Task: estimate the DFT (r2SCAN) result for O8Pd3Sr2 in R-3m.
Answer: cell volume per atom 14 Å^3/atom

Q: What does DFT (r2SCAN) give for Pd3S4Y in Pm-3n?
A: The cell volume per atom is 19 Å^3/atom.

Task: estimate the r2SCAN+rVV10 result for Te2V3 in I4/mmm.
Answer: cell volume per atom 20 Å^3/atom

Task: estimate the DFT (r2SCAN) result for double perovskite NdO6Sr2Ta.
Answer: cell volume per atom 15 Å^3/atom
As measured, it has a volume of 14.67 Å³/atom (diffraction).

Q: What does DFT (r2SCAN) give for stenonite (AlCF5O3Sr2)?
A: The cell volume per atom is 13 Å^3/atom.
Experimentally, it has a volume of 12.85 Å³/atom (diffraction).

Q: What does DFT (r2SCAN) give for O3Sr2Zn in C2/c?
A: The cell volume per atom is 15 Å^3/atom.

Q: What does DFT (r2SCAN) give for TaO2 in I41/a?
A: The cell volume per atom is 12 Å^3/atom.
In the lab, it shows a volume of 11.31 Å³/atom (diffraction).

Task: estimate the DFT (r2SCAN) result for CdSnGeAsP in P1.
Answer: cell volume per atom 24 Å^3/atom

Q: What does DFT (r2SCAN) give for NdPd3S4 in Pm-3n?
A: The cell volume per atom is 19 Å^3/atom.

Task: estimate the r2SCAN+rVV10 result for AgInTeSe in Cc.
Answer: cell volume per atom 30 Å^3/atom

Task: estimate the DFT (r2SCAN) result for VRuAs in F-43m.
Answer: cell volume per atom 16 Å^3/atom

Task: estimate the DFT (r2SCAN) result for Al2F9Sc in P-3m1.
Answer: cell volume per atom 13 Å^3/atom